{"compound": "YNbSn", "space_group": "P4/nmm", "method": "r2SCAN meta-GGA", "remark": "metallic, and in good metals electrons carry most of the heat", "bulk over shear modulus": 3.17, "longitudinal sound speed [km/s]": 4.42, "transverse sound speed [km/s]": 2.09, "mean sound speed [km/s]": 2.35, "Debye temperature [K]": 242, "minimum lattice thermal conductivity [W/(m K)]": 0.57}
{"compound": "Ta2AlC MAX phase", "space_group": "P63/mmc", "method": "r2SCAN meta-GGA", "shear modulus [GPa]": 129, "Young's modulus [GPa]": 321, "Poisson ratio": 0.24, "density [g/cm³]": 11.7, "hydrostatic bulk modulus [GPa]": 208, "universal anisotropy index": 0.17, "experimental value": "shear modulus = 121 GPa (211 MAX phase), Young's modulus = 292 GPa (polycrystal, experiment), Poisson's ratio = 0.2 (211 MAX phase), density = 11.82 g/cm³ (theoretical density from lattice parameters), bulk modulus = 251 GPa (by compression in a diamond-anvil cell)"}
{"compound": "Ba3Ag4Ge4", "space_group": "Immm", "method": "r2SCAN meta-GGA", "elastic constant (C11) [GPa]": 95.1, "elastic constant (C12) [GPa]": 28.9, "elastic constant (C13) [GPa]": 38.2, "elastic constant (C22) [GPa]": 76.2, "elastic constant (C23) [GPa]": 36.6, "elastic constant (C33) [GPa]": 90.0}
{"compound": "C8H8CuN6O4", "space_group": "P2_1/c", "method": "r²SCAN+rVV10", "nearest neighbours (N–H) [Å]": 1.02, "nearest neighbours (C–H) [Å]": 1.08, "nearest neighbours (C–N) [Å]": 1.16, "nearest neighbours (O–N) [Å]": 1.24, "nearest neighbours (C–O) [Å]": 1.33, "nearest neighbours (Cu–N) [Å]": 1.95}
{"compound": "Sr2Pd2In3", "space_group": "C2/m", "method": "r2SCAN meta-GGA", "width of hyperbolic range [eV]": 0.00, "mean interband ε2 from 800 to 2500 nm": 33}
{"compound": "ScTaAl2", "space_group": "Pmmm", "method": "r2SCAN meta-GGA", "absorption of a small sphere in water (400 to 700 nm) [μm²/μm³]": 15, "absorption of a small sphere in water (700 to 1350 nm) [μm²/μm³]": 5.7}
{"compound": "C14H20CoSi2", "space_group": "P2_1", "method": "r²SCAN+rVV10", "electrons per atom (filled shells, Co 3d)": 7.6, "band centre from the valence band top (filled shells, Co 3d) [eV]": -2.37, "electrons per atom (filled shells, Si 3p)": 2.2, "band centre from the valence band top (filled shells, Si 3p) [eV]": -5.44, "electrons per atom (filled shells, C 2p)": 3.3, "band centre from the valence band top (filled shells, C 2p) [eV]": -6.52}
{"compound": "Y2Co17H3", "space_group": "R-3m", "method": "r²SCAN + spin-orbit coupling", "magnetic anisotropy constant [MJ/m³]": 0.53, "magnetic anisotropy energy [meV per magnetic atom]": 0.047, "magnetic anisotropy field [T]": 1.0, "magnetic hardness parameter": 0.62, "bound on the energy product [kJ/m³]": 347, "spin magnetisation [T]": 1.32}
{"compound": "La2VRh3As4", "space_group": "P-4m2", "method": "r2SCAN meta-GGA", "electrons per atom (filled shells, Rh 4d)": 8.3, "band centre from the Fermi level (filled shells, Rh 4d) [eV]": -2.79, "electrons per atom (filled shells, As 4s)": 1.5, "band centre from the Fermi level (filled shells, As 4s) [eV]": -11.71, "electrons per atom (filled shells, As 4p)": 3.5, "band centre from the Fermi level (filled shells, As 4p) [eV]": -3.99}
{"compound": "gallium antimonate", "space_group": "Cmmm", "method": "r2SCAN meta-GGA", "quadrupole coupling size (Sb) [MHz]": 129, "highest NQR line (Sb) [MHz]": 34.7}
{"compound": "Ba2MnF6", "space_group": "P-3m1", "method": "r²SCAN+U", "formation energy [eV/atom]": -3.8}
{"compound": "NaSnVCl6", "space_group": "P-31c", "method": "r²SCAN+U+rVV10", "theoretical least direct gap [eV]": 1.08, "theoretical band gap with spin-orbit coupling [eV]": 1.08}
{"compound": "CaYCuAs2", "space_group": "P6_3mc", "method": "r2SCAN meta-GGA", "states at the Fermi level [per eV per atom]": 0.020}
{"compound": "C6H11N3O6", "space_group": "P-1", "method": "r²SCAN+rVV10", "electrons per atom (filled shells, N 2p)": 2.6, "band centre from the valence band top (filled shells, N 2p) [eV]": -6.43}
{"compound": "Y4MgSe7", "space_group": "Cm", "method": "r²SCAN+rVV10 shifted to the HSE06 gap", "refractive index at 589 nm (at 33° from c)": 2.83, "refractive index at 589 nm (at 18° from a)": 2.90, "refractive index at 589 nm (along b)": 3.00}
{"compound": "FeNi2Pt9", "space_group": "P4/mmm", "method": "r2SCAN meta-GGA", "volume [Å³/atom]": 14}
{"compound": "C8H5NO2", "space_group": "P-1", "method": "r²SCAN+rVV10", "theoretical band gap [eV]": 2.4}
{"compound": "Zn4MnSe5", "space_group": "I-4", "method": "HSE06 hybrid DFT", "theoretical least direct gap [eV]": 2.61}
{"compound": "C2H7MnO8P", "space_group": "P21/c", "method": "HSE06 hybrid DFT", "sizes of the largest moments within atomic spheres (Mn) [μB]": 4.20}
{"compound": "RbAgAu2S2", "space_group": "C2/m", "method": "HSE06 hybrid DFT", "theoretical band gap [eV]": 2.2}
{"compound": "Sc3Zn8", "space_group": "Immm", "method": "r2SCAN meta-GGA", "width of hyperbolic range [eV]": 0.00, "mean interband ε2 from 800 to 2500 nm": 35}
{"compound": "Sr3RhAg2", "space_group": "Pnma", "method": "r2SCAN meta-GGA", "resistivity times mean free path along worst axis [×10⁻¹⁶ Ω m²]": 38.7}
{"compound": "C12H12N2O8S", "space_group": "P-1", "method": "HSE06 hybrid DFT", "theoretical band gap [eV]": 4.2}
{"compound": "Ti2AlSb3", "space_group": "P-4m2", "method": "r2SCAN meta-GGA", "elastic constant (C11) [GPa]": 186, "elastic constant (C12) [GPa]": 68.3, "elastic constant (C13) [GPa]": 46.3, "elastic constant (C33) [GPa]": 193, "elastic constant (C44) [GPa]": 66.2, "elastic constant (C66) [GPa]": 103}